Computed values

Within evGW0, ordered Zr0.75Ti0.25O2 (I-42m, #121) is found to have a calculated band gap of 5.89 eV.

Zr4AlC3(10-10) surface (P6_3/mmc, #194) was studied in r2SCAN, where its vacuum work function equals 3.33 eV.

Within r2SCAN, As2TeSe2 (P2_1/c, #14) is found to have a magnetic moment per atom of 0.00 μB per atom.

Within r2SCAN, Nb2BS MAX phase is found to have a ρ of 6.68 g/cm^3, a formation energy ΔE_cp relative to the most competing phases of -12 meV per atom, a cohesive energy of 6.52 eV/atom and a N(E_F) of 0.32 per eV per atom.

ReCo2 (Fd-3m, #227) was studied in r2SCAN, where its ρ equals 14.20 g/cm^3, its formation energy ΔE_cp relative to the most competing phases equals 75 meV per atom, its cohesive energy equals 5.59 eV/atom and its N(E_F) equals 0.71 per eV per atom.

ScCoGe3 (Cmmm, #65) was studied in PBEsol+DMFT at 600 K with a fixed double counting, paramagnetic, where its calculated paramagnetic-phase band gap from dynamical mean-field theory equals 0.0 eV, its DMFT mass enhancement 1/Z equals 1.20, its Sommerfeld coefficient γ per formula unit from DMFT equals 7.6 mJ/(mol K²), its largest instantaneous local magnetic moment along one axis from DMFT equals 1.33 μB and its DMFT long-time local moment along one axis in the paramagnetic state, maximum over sites equals 0.10 μB.

Within PBEsol+DMFT at 600 K with a fixed double counting, manganese gallium nitride (Pm-3m, #221) is found to have a DMFT magnetic-ion character of the band-edge states (lesser of the two edge values, 0 if there is no gap or a broad band defines it) of 0.00 %.

Within r²SCAN+U+rVV10, BaCu4VO(PO4)4 (P4212) is found to have a ρ of 4.31 g/cm^3 and a formation energy ΔE_cp relative to the most competing phases of -25 meV per atom.

ordered Sr0.8Ca0.2Cl2 (Immm, #71) was studied in r2SCAN, where its bulk modulus B_0 equals 39 GPa.

Within r²SCAN+rVV10, Sn2SeS (Pmc21) is found to have a ρ of 5.57 g/cm^3, a formation energy ΔE_cp relative to the most competing phases of 5 meV per atom and a cohesive energy of 3.67 eV/atom.

Within r²SCAN+rVV10, barium zinc oxysulfide (Cmcm, #63) is found to have an atomic volume of 19.2 A^3/atom. Measurements on it find a volume of 19.47 Å³/atom (240 K, diffraction).

Within r2SCAN, LiBaP (P6_3/mmc, #194) is found to have a magnetic moment per atom of 0.00 μB per atom.

Within r²SCAN+rVV10, Sc2PtSn (Fm-3m, #225) is found to have a ρ of 8.44 g/cm^3, a formation energy ΔE_cp relative to the most competing phases of 164 meV per atom, a cohesive energy of 5.36 eV/atom and a N(E_F) of 0.57 per eV per atom.

4H-barium manganite (P6_3/mmc, #194) was studied in r²SCAN+U, where its ρ equals 6.26 g/cm^3 and its formation energy ΔE_cp relative to the most competing phases equals 10 meV per atom. Experimentally, BaMnO3 (β, hexagonal, P63/mmc) has a density of 6.07 g/cm³ (pycnometry).

Within HSE06, RbInTe2 (I4/mcm) is found to have a calculated band gap of 1.84 eV.

Y2ZnS (Cmcm, #63) was studied in r2SCAN, where its calculated band gap equals 0.00 eV.

Within AFQMC on cohesion (with the RPA's size correction), K2LiBO3 (C2, #5) is found to have an AFQMC cohesive energy of 4.78 eV/atom and a relative correlation contribution to the cohesive energy of 32 %.

Sc3Tl4 (R-3) was studied in r2SCAN, where its magnetic moment per atom equals 0.00 μB per atom.

Al3AsSe3 (Cm, #8) was studied in r²SCAN+rVV10, where its heat of formation equals -0.87 eV/atom.

YRhGe (Pnma, #62) was studied in r2SCAN, where its magnetic moment per atom equals 0.00 μB per atom.

GeV4Te4S4 (F-43m) was studied in r2SCAN (remark: not an altermagnet), where its current spin polarization along the optimal direction equals 0.00 %, its max. AM spin splitting equals 0.00 eV and its mean altermagnetic band splitting equals 0.000 eV.

Within HSE06, Rb2K(CO3)F (C2) is found to have a calculated minimum direct energy gap of 5.53 eV.

Within r2SCAN, strontium bromide (Pnma, #62) is found to have a ρ of 3.90 g/cm^3, a formation energy ΔE_cp relative to the most competing phases of -829 meV per atom and a cohesive energy of 3.91 eV/atom. Experimentally, SrBr2 (P4/n) has a cohesive energy of 263.6 kcal/mol, or 3.81 eV per atom. Experimentally, SrBr2 (tetragonal, P4/n) has a density of 4.216 g/cm³ (298 K).

Ti6SiC4 (Cmcm, #63) was studied in r2SCAN, where its heat of formation equals -0.95 eV/atom.